Computed values

RaAgO2 (P4/mmm)
functional: r²SCAN
formation energy: -1.51 eV/atom

Fe3CuBe2Si2 (P-4m2)
functional: r²SCAN
formation energy: -0.16 eV/atom

beryllium sulfate (BeSO4) (P3121)
functional: PBE
volume: 11.2 Å³/atom
lab value: BeSO4 (I-4): volume 11.59 Å³/atom (diffraction)

Pd2Si (I4/mmm), no spin
functional: r²SCAN
bulk modulus: 176 GPa